Simulation summary

MS1 gives Mn3N2 (P4/mmm) a mean density of states in a window of roughly ±0.4 eV centred on EF of 0.330 states/eV per atom and a highest spin moment of any atom of 3.069 μ_B. In experiments on Mn3N2 (I4/mmm), the ordered moment is 3.4 μB (for Mn, 11 K, neutron powder diffraction).
MVS predicts that CuFe₂Hf₃ (P4/mmm, tetragonal) has a computed energy band gap of 0.00 eV.
DFT-r2SCAN predicts that Pd3NiSb8 (R-3) has a lattice parameter a of 9.129 angstrom, a lattice constant c of 11.21 angstrom, a theoretical density of 8.321 g/cm^3, a mean nearest-neighbour (NN) spacing of 2.631 angstrom and a shortest interatomic distance d_min of 2.600 angstrom.
DFT-PBEsol gives a substitutional vanadium impurity at the Ti site in TiHf₅N₆ (P6̄m2, hexagonal) (substituted fraction x = 1/4) a substitutional energy of 1.74 eV.
DFT-r2SCAN gives a neutral Al-on-Ti antisite (next to 1 Ag, 5 Al, 6 Cu and 4 Ti) in Ti4AgCu3Al4 (Amm2) (36-atom cell) a mean density of states in a window of roughly ±0.4 eV centred on EF of 0.543 states/eV per atom, a spin polarisation in the vicinity of the Fermi level of 0.26 % and a highest spin moment of any atom of 1.184 μ_B.
r2SCAN+SOC gives a neutral W vacancy defect (next to 2 Mo and 6 W) in MoW₈ (I4/mmm, tetragonal) (27-atom host supercell, W-rich regime) (remark: doubtful) a formation enthalpy of 3.82 eV.
DFT-PBEsol predicts that a neutral Co-on-Sc antisite defect in Co₆Sc₂B (Fm3̄m, cubic) (simulation box of 36 atoms) has a mean density of states in a window of roughly ±0.4 eV centred on EF of 1.151 states/eV per atom, a spin polarisation in the vicinity of the Fermi level of -44.20 %, a net spin magnetization integrated over the cell of 21.34 μ_B and a highest spin moment of any atom of 1.900 μ_B.
DFT-HSE06 gives Al₄In₄As₅PSb₂ (P1, triclinic) a theoretical density of 4.747 g/cm^3, a mean nearest-neighbour (NN) spacing of 2.515 angstrom, a lattice parameter a of 7.287 angstrom, a length of lattice vector b of 8.433 angstrom, a lattice constant c of 8.469 angstrom and a mean nearest-neighbour (NN) distance of phosphorus for a coordination number of 4 of 2.502 angstrom.
DFT-r2SCAN predicts that Cr₂As(001) (P4/nmm, tetragonal) (12.4 Å slab) has a WF of 3.58 eV.
HSEsol predicts that Cu₄CsSe₃ (P4/mmm, tetragonal) has a mean density of states in a window of roughly ±0.4 eV centred on EF of 0.335 states/eV per atom.
r2SCAN+rVV10 predicts that Pd₅Fe₄ (I4/mmm, tetragonal) has a magnetization M of 1.61 μ_B/atom.
r2SCAN+SOC predicts that a substitutional Ga impurity at the Cd site in ZnCd₂Se₃ (Imm2, orthorhombic) (substituted fraction x = 1/10) (remark: doubtful: it includes the strain energy of another functional's geometry) has a substitutional energy of 1.22 eV.